{"compound": "BaCdCu2P2", "space_group": "P-3m1", "method": "WC", "D(E) averaged from about 0.2 eV below to about 0.2 eV above EF [states/eV per atom]": 0.159}
{"compound": "HfSnO4", "space_group": "C2/c", "system": "-0.75% biaxial strain in the (100) plane", "method": "PBEsol", "static dielectric constant ε0": 22.9}
{"compound": "ε-indium(II) selenide", "experimental value": "band gap = 1.31 eV (4 K, near-band-edge photoluminescence peak)", "method": "RS-DDH", "computed minimum direct band gap [eV]": 1.210}
{"compound": "stannite Cu2HgGeS4", "system": "+1% biaxial strain in the (110) plane", "experimental value": "unstrained Cu2HgGeS4 (I-42m): volume = 19.84 Å³/atom (diffraction)", "method": "PET-OMAD-S (machine-learned potential)", "average volume per atom [Å3/atom]": 19.7}
{"compound": "Rb2NaInF6", "space_group": "Fm-3m", "method": "PET-OMAD-S (machine-learned potential)", "average volume per atom [Å3/atom]": 16.5}
{"compound": "ZnSnBi2", "space_group": "I-42d", "method": "HISS", "average volume per atom [Å3/atom]": 34.1}
{"compound": "TaRu3", "space_group": "I4/mmm", "method": "PBEsol", "phonon-limited basal-plane resistivity at 300 K [μΩ cm]": 17.01, "ρph(300 K) along c [μΩ cm]": 15.42, "e-ph coupling constant": 0.687, "electronic mean free path at T = 300 K [nm]": 4.120}
{"compound": "half-Heusler YNiBi", "system": "at 8 GPa", "experimental value": "YNiBi (F-43m) at ambient pressure: hole mass = 0.4 m_e (powder, 300 K, density-of-states mass from Seebeck and Hall data)", "method": "r²SCAN", "directional harmonic mean hole mass ⟨1/mh*⟩⁻¹ [m₀]": 0.206}
{"compound": "Li2BrClF8", "space_group": "P-4", "method": "LDA+SOC", "remark": "doubtful", "directional harmonic mean hole mass ⟨1/mh*⟩⁻¹ [m₀]": 5.247}
{"compound": "B4P2AsSb", "space_group": "Amm2", "method": "M11-L", "computed minimum direct band gap [eV]": 0.951}
{"compound": "cubic boron monoarsenide", "space_group": "F-43m", "system": "+0.8% uniaxial strain along [110]", "experimental value": "unstrained BAs (zincblende, F-43m): density = 5.22 g/cm³ (300 K)", "method": "r²SCAN", "ρ_calc [g/cm^3]": 5.161, "mean nearest-neighbour distance [Å]": 2.073, "shortest center-to-vertex distance in the As coordination polyhedron [Å]": 2.073, "maximum first-shell As–neighbour separation r_max [Å]": 2.081, "mean strain normal to the load axis [%]": -0.099}
{"compound": "Ca2AuAg", "space_group": "P4/mmm", "method": "PBEsol", "remark": "without LO-TO splitting", "ω_max(Γ) [cm-1]": 201}
{"compound": "Ga2GeS", "space_group": "I-42d", "method": "HSE06", "lattice parameter a [Å]": 5.602, "lattice parameter c [Å]": 11.38, "ρ_calc [g/cm^3]": 4.542, "mean nearest-neighbour distance [Å]": 2.430, "average bond length from Ge to its 4 closest atoms [Å]": 2.422}
{"compound": "aluminium nitride (AlN)", "system": "-0.8% biaxial strain in the (11-20) plane", "method": "rMS-RPBEl", "total energy per atom referenced to zero strain [meV atom⁻¹]": 1.834, "average in-plane normal stress (+ tensile, − compressive) [GPa]": -3.181}
{"compound": "Ti4IrPt", "space_group": "P4/mmm", "method": "r²SCAN", "ρ_calc [g/cm^3]": 10.31, "mean nearest-neighbour distance [Å]": 2.704, "lattice parameter a [Å]": 3.095, "lattice parameter c [Å]": 9.738, "Pt-site bond length averaged over the 8 nearest neighbours [Å]": 2.715}
{"compound": "TaCu5", "space_group": "P-62m", "method": "r²SCAN", "ρ_calc [g/cm^3]": 10.96, "mean nearest-neighbour distance [Å]": 2.574, "lattice parameter a [Å]": 4.484, "lattice parameter c [Å]": 4.341, "Cu-site bond length averaged over the 12 nearest neighbours [Å]": 2.610}
{"compound": "CoGa2Al6", "space_group": "P-62m", "method": "SevenNet-0 (machine-learned potential)", "remark": "doubtful: it relaxed to a cell whose proportions differ from the given one's by over 8%; without LO-TO splitting", "ω_max(Γ) [cm-1]": 286}
{"compound": "trigonal barium silicide", "space_group": "P-3m1", "system": "-0.75% biaxial strain in the (0001) plane", "experimental value": "unstrained BaSi2 (P-3m1): volume = 25.20 Å³/atom (diffraction)", "method": "r²SCAN+D3(BJ)", "average volume per atom [Å3/atom]": 25.0}
{"compound": "tungsten hemicarbide (W2C)", "space_group": "Pnnm", "method": "MACE-MPA-0 (machine-learned potential)", "average volume per atom [Å3/atom]": 12.6}
{"compound": "ScLuO3", "space_group": "P-6m2", "method": "PBEsol", "computed Eg [eV]": 1.64}
{"compound": "Au3Cu", "space_group": "I4/mmm", "experimental value": "Au3Cu (Pm-3m): volume = 15.76 Å³/atom (diffraction)", "method": "optB88-vdW", "average volume per atom [Å3/atom]": 16.6}
{"compound": "ferroelectric LiTaO3", "space_group": "R3c", "system": "+1.5% biaxial strain in the (0001) plane", "experimental value": "unstrained LiTaO3 (R3c): volume = 10.57 Å³/atom (293 K, diffraction)", "method": "vdW-DF-cx", "average volume per atom [Å3/atom]": 10.9}
{"compound": "Ba3BeN2O", "space_group": "P4/mmm", "method": "MACE-MPA-0 (machine-learned potential)", "remark": "without LO-TO splitting", "ω_max(Γ) [cm-1]": 1208}
{"compound": "CaClI", "space_group": "C2/m", "system": "+3% uniaxial strain along [001]", "method": "GW (G₀W₀@HSE06)", "remark": "doubtful: the step to a band edge, which was taken from another method's bands, may not hold here", "computed Eg [eV]": 6.47}